Simulation summary

Li₃Au₁₃ in Amm2 / r²SCAN / twice the first moment of the Eliashberg function α²F(ω) in r2SCAN: 50 meV² / ω_log (r2SCAN): 8.1 meV
TmCu3S3 in R-3 / HSE (remark: without LO-TO splitting) / highest optical phonon frequency at Γ: 330 cm⁻¹
ordered CdTe₀.₂₅Se₀.₇₅ in Pmm2 / AMSET without the carriers' screening of phonons (r2SCAN's bands fitted to HSE06's, with spin-orbit coupling) / n-type carrier mobility at room temperature computed with AMSET: 468 cm² V⁻¹ s⁻¹ / AMSET-calculated power factor (PF) at room temperature, maximised over electron concentration: 2.7 μW/(cm K²) / AMSET-predicted Seebeck coefficient α at room temperature for 10¹⁹ cm⁻³ electron doping: -77 μV K⁻¹ / ZT at optimal n-type doping (T = 300 K, assumed κL): 0.08 / electron mobility μe at room temperature along the second-highest-mobility axis (AMSET): 468 cm² V⁻¹ s⁻¹ / 1/τ_POP (electrons, pure crystal, 300 K): 32.0 per ps
NiAs₂O₄ in P4₂/mbc / r2SCAN+U, with HSE06's ε∞ / wavenumber of the highest vibrational mode at the Brillouin zone center with TO–LO splitting: 826 cm⁻¹
YMoN₂ in P1̄ / HSE / calculated smallest direct gap: 1.03 eV / calculated band gap including spin-orbit coupling: 0.95 eV
In2SnO5 in I41/amd, (114) surface / r²SCAN / surface energy σ: 1.08 J m⁻²
Rh₃In in P6₃/mmc / r²SCAN / mass per unit volume: 11.64 g/cm3 / signed distance to the hull of all other phases (positive above): 56 meV/atom / cohesive energy per atom: 4.88 eV per atom / total density of states (TDOS) at EF: 0.62 per eV per atom
LaOBr in P4/nmm / r2SCAN+rVV10 / calculated smallest direct gap: 4.19 eV [measured: optical gap = 5.35 eV (powder, diffuse reflectance edge)]
PbZrO₄ in I4₁/a / r2SCANh / enthalpy of formation: -2.31 eV per atom
BaSbO₂Cl in Cmcm / r²SCAN / a-axis lattice thermal conductivity at room temperature (r2SCAN, phonon BTE): 3.02 W/m-K / BTE-calculated b-direction phonon thermal conductivity κph at room temperature in r2SCAN: 1.80 W/m-K / r2SCAN BTE lattice thermal conductivity along c at room temperature: 7.31 W/m-K / κ-weighted median phonon MFP (r2SCAN, BTE, 300 K): 17.5 nm / directionally averaged lattice thermal conductivity κl at room temperature for a monoisotopic composition (Peierls–Boltzmann equation, r2SCAN): 4.06 W/m-K / fractional four-phonon contribution to the inverse lifetime of heat-carrying phonons at room temperature from Boltzmann transport theory at the r2SCAN level: 7.6 %
Nd₅Sb₃ in P6₃/mcm / r2SCAN+rVV10 / mass per unit volume: 7.44 g/cm3 / signed distance to the hull of all other phases (positive above): -20 meV/atom / total density of states (TDOS) at EF: 0.84 per eV per atom
pyrochlore Tl₂Ru₂O₇ / r²SCAN (remark: the magnetic order is undecided) / magnetic moment: 0.00 μB per atom
TaNb₁₂In₃ in Pmmm / r²SCAN / mass per unit volume: 9.15 g/cm3 / signed distance to the hull of all other phases (positive above): 4 meV/atom / cohesive energy per atom: 5.84 eV per atom / total density of states (TDOS) at EF: 1.08 per eV per atom
ordered CaCdTe₀.₅Se₁.₅ in C2 / HSEsol (remark: without LO-TO splitting) / highest optical phonon frequency at Γ: 222 cm⁻¹
Mg₃Se₂S in Cc / TASK / calculated VBM–CBM gap: 5.15 eV
Mg₂MoO₄ in P4₁22 / r2SCAN+U / phonon mean free path at 50% cumulative lattice thermal conductivity at room temperature (BTE, r2SCAN+U): 96.0 nm / 4-phonon to total scattering rate ratio τ_4ph⁻¹/τ_tot⁻¹ for heat-carrying modes (phonon BTE, r2SCAN+U, 300 K): 3.0 % / increase in κL for isotopically pure versus natural material at room temperature in r2SCAN+U: 3.4 %
Zn3MoN4 in Pmn21 / r²SCAN / static dielectric constant ε0: 14.0
β-Nb₂C in P3̄1m, (202̄1)-oriented surface / r²SCAN / surface energy σ: 2.96 J m⁻²
Nb₄SiC₃ in P6₃/mmc / r2SCAN, from the Fermi surface / ⟨ωp⟩: 4.25 eV
Ca4P2O in I4/mmm / HSE06+D3 / magnetic moment: 0.00 μB per atom
ordered Ba₀.₅Ca₀.₅Ga₂O₄ in Imm2 / HSEsol / magnetic moment: 0.00 μB per atom
Ca₃Ga₃N₅ in P1̄ / HSE / calculated VBM–CBM gap: 2.92 eV
Ag2GaBS4 in I-4 / r2SCAN+rVV10 / average volume per atom: 18.5 Å³ per atom
joegoldsteinite (MnCr₂S₄) / r²SCAN / maximum local moment m_max: 4.15 Bohr magnetons / Js: 0.54 T / magnetic energy difference ΔE = E_other − EFM (lowest-energy other order): -6 meV per magnetic atom [measured: ordered moment = 4.7 μB (for Mn, at 4.2 K, by neutron diffraction), saturation moment per atom = 0.1857 μB (powder, 4.2 K, magnetisation)]
SrCaMnTiO₆ in Pma2 / r2SCAN+U / calculated VBM–CBM gap: 1.03 eV
SrBi₄Ti₄O₁₅ in Cmc2₁ / HSE / calculated VBM–CBM gap: 4.07 eV
UOsGa3 in Pm-3m / r²SCAN / magnetic moment: 0.13 μB per atom
Li2Zn3F8 in C2/m / r²SCAN / mass per unit volume: 4.06 g/cm3 / signed distance to the hull of all other phases (positive above): 39 meV/atom / cohesive energy per atom: 3.85 eV per atom
Y₂CdPb₃ in Cmmm, (1 3 0)-oriented surface / r²SCAN / surface energy σ: 0.76 J m⁻²
CaSnN2 in Pna21 / HSE / enthalpy of formation: -0.42 eV per atom
Zn₂Ge₃O₈ in P4₃32, (1 1 0)-oriented surface / r²SCAN / surface energy σ: 1.24 J m⁻²
NiAs-type PtBi / r²SCAN / mass per unit volume: 14.58 g/cm3 / signed distance to the hull of all other phases (positive above): -54 meV/atom / cohesive energy per atom: 4.26 eV per atom / total density of states (TDOS) at EF: 0.44 per eV per atom